Formula & Space group & Case & Functional & Remark & Result & experiment \\
\hline
HfSnS$_4$ & P$\bar{3}$m1 & - & r2SCAN+D3(BJ) & - & lattice constant a 3.639 Å; lattice constant c 11.81 Å & - \\
KRbZrF$_6$ & P$\bar{3}$m1 & - & vdW-DF & - & formation energy -3.70 eV/atom & - \\
GeSn$_3$PO$_7$ & Pmm2 & large pair separation & DFT (PBE) & doubtful & net spin moment of the cell 2 μB; largest spin moment on one atom 0.376 μB; interaction energy of the pair (negative for attraction) 0.344 eV & - \\
rock-salt AgCl & Fm-3m & (110) surface, 11.9 Å film & PET-MAD-S 1.6 (machine-learned potential) & - & surface energy 0.39 J/m2 & - \\
TiO$_2$ & P6$_2$22 & - & r2SCAN meta-GGA & - & calculated band gap 3.82 eV & TiO2 (TiO2(B)): band gap 3.0 eV (n-type) \\
fluorite-type LuH2 & Fm-3m & (110) surface, 8.8 Å film & DFT (PBEsol) & - & distance between the film's outermost nuclei 7.259 Å; shortest distance between two atoms 2.042 Å & - \\
B2SbAs & P-4m2 & neutral As vacancy, 32-atom cell & DFT (PBEsol) & - & calculated gap between filled and empty levels 0.000 eV & - \\
ordered HfS$_{0.5}$Se$_{1.5}$ & P$\bar{3}$m1 & 2D form, 1 ML & GLLB-SC & - & calculated band gap 1.51 eV & bulk HfS0.5Se1.5 (alloy, P-3m1): band gap 1.35 eV (300 K, optical absorption edge) \\
SiP & - & neutral Si-on-P antisite (site 3 of 3) in a sheet, 36 atoms per supercell & SCAN & doubtful & electron affinity 4.94 eV & - \\
MoN & P6$_3$/mmc & S-for-N substitution, site fraction 1/16 & WC & doubtful: it includes the strain energy of another functional's geometry & substitution energy 2.23 eV & - \\
ordered Mg$_{0.5}$Zn$_{0.5}$O & C2/m & - & HSE06@PBE & - & calculated widest gap near the Fermi level 3.909 eV; calculated gap between filled and empty levels 3.909 eV & Mg0.5Zn0.5O (alloy): band gap 4.5 eV (film, metastable solid solution) \\
ordered Hf$_{0.5}$Zr$_{0.25}$Ti$_{0.25}$NBr & Fmm2 & - & MACE-MPA-0+D3(BJ) (machine-learned potential) & - & bulk modulus 44 GPa & - \\
WSe$_2$ & - & P-for-Se substitution in a sheet, site fraction 1/24 & DFT (PBEsol) & - & lattice constant a 3.267 Å; height between the outermost atoms 3.429 Å; mean distance from the doped site to its 3 nearest neighbours 2.442 Å; change in area per atom -0.329 % & - \\
(100) TiNbO$_4$ surface & I$\bar{4}$m2 & 3.9 Å slab & DFT (PBE) & - & density of states within about 0.2 eV of the Fermi level 0.434 states/eV per atom; largest spin moment on one atom 0.000 μB & - \\
B20 AuBe & - & Ag-for-Au substitution, site fraction 1/16 & DFT (PBEsol) & - & lattice constant a 4.659 Å; mean distance from the doped site to its 7 nearest neighbours 2.538 Å; change in volume per atom -0.026 % & - \\
(110) ordered Hf$_{0.5}$Zr$_{0.5}$O$_2$ surface & I4$_1$/a & 7.2 Å slab & DFT-LDA & - & electron affinity 2.75 eV & - \\